First-principles data

We ran PET-OMAD-S (machine-learned potential) on ZrPtSn (space group F-43m) and found that its mean atomic volume is 21 Å3/atom.
When CaN2Cl2 (space group C2/m) (+0.8% biaxial strain in the (001) plane) is calculated with MACE-MPA-0+D3(BJ) (machine-learned potential), the mean atomic volume is 27 Å3/atom.
We ran PET-MAD-S 1.6 (machine-learned potential) on SrAu2 (space group Fd-3m) and found that its ΔHf is -0.6 eV atom⁻¹.
We ran HSE on Ba4BiAsO8 (space group Cmmm) (+1.5% uniaxial strain along [100]) and found that its calculated direct band gap is 3.047 eV, its ΔE vs. the undeformed cell is 1.451 meV atom⁻¹ and its stress along the uniaxial loading direction (positive for tension) is 1.854 GPa.
We ran SOGGA on Ti2BTe (space group R-3m) and found that its calculated bandgap is 0.0 eV.
When MgScIrRh (space group F-43m) is calculated with mBEEF, the density of states within about 0.2 eV of the Fermi energy is 0.395 states/eV per atom and the avg. Fermi velocity vF is 8.121 10⁵ m/s.
We ran HSE06+D3(BJ) on ordered TlGaS1.5Te0.5 (space group P3m1) (at 1 GPa) and found that its calculated direct band gap is 0.422 eV.
We ran WC on BaAgBi (space group P63/mmc) and found that its frequency of the lowest Γ-point optical mode (negative values denote imaginary frequencies) is 13.23 cm^-1.
When TaNbSi (space group Fmmm) is calculated with HISS+SOC (remark: without LO-TO splitting), the maximum zone-center phonon frequency (no LO-TO splitting) is 442 cm^-1.
When V3Zn6Al2Ga (space group C2/m) (at 6 GPa) is calculated with HISS, the mean atomic volume is 13 Å3/atom.
When Ga4PAs2Sb (space group R3m) is calculated with MACE-MPA-0 (machine-learned potential), the frequency of the lowest Γ-point optical mode (negative values denote imaginary frequencies) is 41.91 cm^-1.
We ran r²SCAN on ordered GaAlTe2.5Se0.5 (space group P1) and found that its mean atomic volume is 32 Å3/atom.
We ran r²SCAN on ordered W1.5Mo0.5Ru (space group P4/mmm) (on the lattice of Nb3MoRu2) and found that its calculated bandgap is 0.0 eV.
When ZnHfPtPd (space group F-43m) is calculated with SevenNet-l3i5 (machine-learned potential), the frequency of the lowest Γ-point optical mode (negative values denote imaginary frequencies) is 78.53 cm^-1.
When Nb3CrC4 (space group Pm-3m) (-2% biaxial strain in the (001) plane) is calculated with LDA (VWN), the net magnetic moment μ is 0.2 Bohr magnetons per atom.
When BaCaPF (space group P4/nmm) is calculated with HSE (remark: without LO-TO splitting), the maximum zone-center phonon frequency (no LO-TO splitting) is 310 cm^-1.
When ordered InP0.8Sb0.2 (space group I-4) is calculated with BEEF-vdW, the electron effective mass is 0.03 m_e.
When YPd2Al (space group P63/mmc) (at 6 GPa) is calculated with HSE12 (remark: without LO-TO splitting), the maximum zone-center phonon frequency (no LO-TO splitting) is 305 cm^-1.
When HfTiNS (space group P-3m1) is calculated with GGA-PBEsol, the frequency of the lowest Γ-point optical mode (negative values denote imaginary frequencies) is 110.9 cm^-1, the ab-plane electron-phonon resistivity at 300 K is 18.89 μΩ cm, the phonon-induced electrical resistivity in the c direction at 300 K is 39.23 μΩ cm, the EPC constant λ is 0.466 and the electronic mean free path ℓ at 300 K is 5.579 nm.
We ran r²SCAN on Cu2Sb-type MnAlGe (space group P4/nmm) (-2% biaxial strain in the (110) plane) and found that its density of states within about 0.2 eV of the Fermi energy is 0.318 states/eV per atom, its spin polarization near the Fermi level is 43.68 %, its maximum spin magnetic moment on a single atom is 2.503 Bohr magnetons, its ΔE vs. the undeformed cell is 11.62 meV atom⁻¹ and its mean in-plane stress (negative in compression) is -6.497 GPa. Experimentally, unstrained MnAlGe (Cu2Sb type, P4/nmm) has an ordered moment of 1.7 μB (for Mn, M(I) site).
We ran PBEsol+D3(BJ) on Ag2HgSiS2Se2 (space group C2) and found that its calculated direct band gap is 0.454 eV.
When YAu2Si2 (space group I4/mmm) is calculated with r²SCAN, the c-axis resistivity scaling figure of merit (ρ0λ) is 15.74 10⁻¹⁶ Ω m².
We ran WC on HgAlTlSnBr4 (space group Cm) (remark: doubtful: it includes the strain energy of another functional's geometry) and found that its ΔHf is -0.6 eV atom⁻¹.
We ran HSE on SrCd2O3 (space group Cmmm) and found that its calculated direct band gap is 2.252 eV.
When aluminum nitride (space group F-43m) (-3% uniaxial strain along [110], other dimensions held) is calculated with evGW0@r2SCAN, the calculated direct band gap is 6.527 eV. Measurements on AlN (F-43m) find a smallest direct gap of 5.93 eV (film, spectroscopic ellipsometry).
We ran HSE12s on CsGaC2S6 (space group R-3) and found that its calculated bandgap is 1.5 eV.
When mercury(II) molybdate (space group C2/c) (+2.4% biaxial strain in the (100) plane, other dimensions held) is calculated with DD-RSH-CAM, the calculated direct band gap is 4.927 eV.
We ran PET-OMat-S (machine-learned potential) on TiMo2Zr6N3 (space group C2/m) and found that its bulk modulus is 137 GPa.
We ran GGA-PBEsol on SrMg2SbBi (space group P3m1) and found that its frequency of the lowest Γ-point optical mode (negative values denote imaginary frequencies) is 63.88 cm^-1.
We ran r²SCAN on SrCa3Li2 (space group P4mm) (on the lattice of SrCa3Zn2) and found that its average nearest-neighbor distance is 3.300 Å and its ⟨dNN⟩ (Li site, 8-fold coordination) is 3.317 Å.
We ran vdW-DF2 on calcium trisulfide (space group Aea2) (-0.75% biaxial strain in the (001) plane) and found that its mean atomic volume is 24 Å3/atom.
When MoTiAl2 (space group P4/mmm) is calculated with GGA-PBEsol, the ΔHf is -0.3 eV atom⁻¹.